Computed values

Q: What does HSE06@PBE give for HZO [P2$_1$]?
A: The theoretical E$_{gap}$ is 5.7 eV.

Q: What does PBE+D3 give for the (1 1 0) rock salt indium nitride surface [Fm$\bar{3}$m] (8.2 Å film)?
A: The theoretical E$_{gap}$ is 0.0 eV.
Experimentally, bulk InN (P63mc) has a band gap of 0.7 eV (photoluminescence).

Task: estimate the TPSS result for TiSi2O6 [C2].
Answer: theoretical E$_{gap}$ 4.4 eV

Q: What does PBE give for kotulskite (PdTe) [P63/mmc]?
A: The theoretical E$_{gap}$ is 0.0 eV.
In the lab, it shows a band gap of 0 eV (NiAs type, a metal, no gap).

Task: estimate the HSE06@PBE result for Bi2SSeTe [R3m].
Answer: theoretical E$_{gap}$ 0.4 eV

Q: What does r²SCAN give for the (10$\bar{1}$0) 2H-silicon carbide surface [P6$_3$mc] (5.3 Å film, hydrogen-capped)?
A: The theoretical E$_{gap}$ is 3.9 eV.
Measurements on bulk SiC (2H, P63mc) find a band gap of 3.3 eV (indirect).

Q: What does r²SCAN give for the (0 1 0) NbTaN$_2$ surface [Pmm2] (13.2 Å film)?
A: The theoretical E$_{gap}$ is 0.0 eV.

Task: estimate the GLLB-SC result for the (10$\bar{1}$0) hexagonal cadmium telluride surface (15.9 Å film).
Answer: theoretical E$_{gap}$ 2.1 eV
In the lab, CdTe (wurtzite, P63mc) shows a band gap of 1.53 eV (nanostructure, micro-photoluminescence).

Q: What does HSE06@PBE give for the (1 1 0) c-boron nitride surface (16.7 Å film)?
A: The theoretical E$_{gap}$ is 4.0 eV.
Experimentally, bulk BN (cubic, F-43m) has a band gap of 6.0 eV.

Task: estimate the PBE result for Li$_2$H$_2$SO$_5$ [P2$_1$].
Answer: theoretical E$_{gap}$ 6.0 eV

Task: estimate the HSE06@PBE result for Li$_2$SiGeTa$_2$O$_{10}$ [C2].
Answer: theoretical E$_{gap}$ 5.8 eV

Task: estimate the HSE06 result for a sheet of ZrNCl [R-3m] (1 layer).
Answer: theoretical E$_{gap}$ 2.9 eV
In the lab, bulk ZrNCl (R-3m) shows a band gap of 2.5 eV.

Task: estimate the PBE result for the (1 1 0) Mo$_2$WTa surface [Fm$\bar{3}$m] (6.8 Å film).
Answer: theoretical E$_{gap}$ 0.0 eV

Task: estimate the HSE06@PBE result for GaIn$_5$Se$_6$ [Cm].
Answer: theoretical E$_{gap}$ 0.9 eV

Q: What does PBEsol give for SrCaC2O6 [Pmc2_1]?
A: The theoretical E$_{gap}$ is 4.8 eV.

Q: What does r²SCAN give for LiMgAs [F-43m]?
A: The theoretical E$_{gap}$ is 1.8 eV.

Task: estimate the r²SCAN result for the (1 0 0) Zn$_5$S$_4$Se surface [Imm2] (5.7 Å film).
Answer: theoretical E$_{gap}$ 2.8 eV

Task: estimate the PW91 result for the (1 1 0) CoRhFe$_2$ surface [P4/mmm] (8.2 Å film).
Answer: theoretical E$_{gap}$ 0.0 eV

Task: estimate the r2SCAN+SOC result for molybdenum phosphide [P$\bar{6}$m2].
Answer: theoretical E$_{gap}$ 0.0 eV
When MoP (P-6m2) is measured, the band gap is 0 eV (a metal, no gap).

Q: What does HSE06 give for fcc strontium?
A: The theoretical E$_{gap}$ is 0.0 eV.
As measured, it has a band gap of 0 eV (a metal, no gap).

Task: estimate the PBE result for the (11$\bar{2}$0) nickel disilicide surface [P$\bar{3}$m1] (5.7 Å film).
Answer: theoretical E$_{gap}$ 0.0 eV

Task: estimate the r2SCAN+rVV10 result for the (1 1 0) zinc blende gallium bismuthide surface (6.7 Å film).
Answer: theoretical E$_{gap}$ 0.0 eV

Q: What does HSE06 give for an isolated sheet of SnGeSSe$_3$?
A: The theoretical E$_{gap}$ is 1.0 eV.

Q: What does TPSS give for the (11-20) surface of anti-CdCl2-type Cs2O [R-3m] (14.4 Å film)?
A: The theoretical E$_{gap}$ is 1.0 eV.
When bulk Cs2O (R-3m) is measured, the band gap is 2.0 eV (approximate).

Task: estimate the LDA result for the (0001) surface of Nb3Te4 [P63/m] (9.1 Å film).
Answer: theoretical E$_{gap}$ 0.0 eV
When bulk Nb3Te4 (Nb3Te4 type, P63/m) is measured, the band gap is 0 eV (a metal, no gap).

Task: estimate the r²SCAN result for the (11$\bar{2}$0) InBP$_2$ surface [P3m1] (5.4 Å film) (remark: doubtful: the gap is so narrow that the bands may be crossed or inverted).
Answer: theoretical E$_{gap}$ 0.1 eV

Q: What does vdW-DF-cx give for ScY$_2$NaS$_4$ [C2/m]?
A: The theoretical E$_{gap}$ is 0.0 eV.

Task: estimate the revTPSS result for α-quartz germania [P3$_1$21].
Answer: theoretical E$_{gap}$ 3.7 eV
Experimentally, GeO2 (P3121) has a band gap of 6.6 eV (hexagonal, quartz type).

Q: What does HSE06@PBE give for the (11$\bar{2}$0) CdMgSSe surface [P3m1] (12.5 Å film)?
A: The theoretical E$_{gap}$ is 3.1 eV.

Q: What does r²SCAN give for Ge3Si [Cm]?
A: The theoretical E$_{gap}$ is 0.4 eV.

Task: estimate the HSE06@PBE result for an isolated sheet of Bi$_4$SeS$_5$ [Pm] (1 layer).
Answer: theoretical E$_{gap}$ 1.6 eV

Task: estimate the RPBE result for ruthenium [Im$\bar{3}$m].
Answer: theoretical E$_{gap}$ 0.0 eV
In the lab, Ru (phase not stated) shows a band gap of 0 eV (a metal, no gap).